Computed values

1. ferroelectric NaNO2 (0 1 0), 5.5 Å thick: r2SCAN meta-GGA IP 6.70 eV
2. Si2CGe (11-20) [R3m, #160], 3.4 Å thick: r2SCAN meta-GGA (remark: doubtful: it includes the strain energy of another functional's geometry) surface energy per unit area 0.56 J/m^2
3. PtMo3Te5Se3 [Pm, #6]: vdW-DF (remark: doubtful: it includes the strain energy of another functional's geometry) mixing energy relative to PtMo3Te8 and PtMo3Se8 in the Pmm2 structure 5.931 meV atom⁻¹
4. Mg3Zn2CdTe6 (magnesium zinc cadmium telluride) [P31m, #157]: DFT (PBEsol) V/N 31.6 Å^3/atom
5. Ge4SSe2Te [Pm, #6], bismuth atom occupying a tellurium lattice site, 1 of 4 replaced: rVV10 calculated largest gap near EF 0.294 eV, calculated energy of the lowest unoccupied state relative to the highest occupied state 0.000 eV
6. β-Mg2Si, neutral antisite silicon on the magnesium sublattice, 24-atom supercell: HSE06 hybrid DFT (remark: doubtful: the moment doesn't fit the electron count, so bands are partly filled on this k-mesh) calculated energy of the lowest unoccupied state relative to the highest occupied state 0.000 eV, cell spin magnetic moment 0.750 μB, max. atomic spin moment ms 0.040 μB
7. orthorhombic LiGaS2 (1 1 0), 10.1 Å thick: HSE06@PBE calculated smallest direct gap 2.982 eV; vs lab value: bulk LiGaS2 (Pna21): band gap = 4.15 eV
8. ZrTi2N3 (zirconium titanium nitride) [P-3m1, #164]: DFT (PBEsol) unit-cell edge length a 3.063 Å, cell parameter along the c axis 7.492 Å
9. ScNbO4 (scandium niobium oxide) [Pc, #7]: HSE06 hybrid DFT calculated bandgap 4.09 eV; vs lab value: ScNbO4 (monoclinic wolframite-type, P2/c): band gap = 4.8 eV (powder, UV-vis diffuse reflectance)
10. Al3V3C4O4 [Pm, #6], neutral carbon vacancy defect (site 2 of 4), 28-atom supercell: DFT (PBE) average outward relaxation of the first-neighbor shell around the defect 0.093 Å, maximum displacement of a host atom from its unrelaxed position 0.396 Å
11. CoCu intermetallic [P-6m2, #187], (11-20) facet, 6.1 Å thick: RPBE work function Φ 4.30 eV
12. InGa3Se4 [P3m1], S substituting for Se (site 3 of 4), 1 in 16: PBE+D3(BJ) substitution energy -0.25 eV
13. Ga2SeS [P-6m2], neutral Se-on-S antisite, 72-atom cell: PBE0 calculated largest gap near EF 2.635 eV, calculated energy of the lowest unoccupied state relative to the highest occupied state 2.635 eV
14. YCl (yttrium chloride) [R-3m, #166], two-dimensional crystal, thickness of 3 layers: DFT-LDA work function Φ 5.03 eV
15. SiGe [P-1, #2], boron atom occupying a silicon lattice site (next to 1 Ge and 3 Si), 1 of 16 replaced: DFT (PBEsol) calculated largest gap near EF 0.307 eV, calculated energy of the lowest unoccupied state relative to the highest occupied state 0.000 eV; vs lab value: Si0.5Ge0.5 (alloy, amorphous): optical gap = 1.45 eV (film, hydrogenated a-Si,Ge:H, about 50 at.% Ge, glow discharge, Tauc plot)
16. AuGaTe2 [R3m], (11-20) surface, 4.5 Å film: DFT (PBE) mean nearest-neighbour (NN) spacing 2.624 Å, geometric slab thickness excluding atomic radii 3.437 Å, closest atom–atom distance 2.614 Å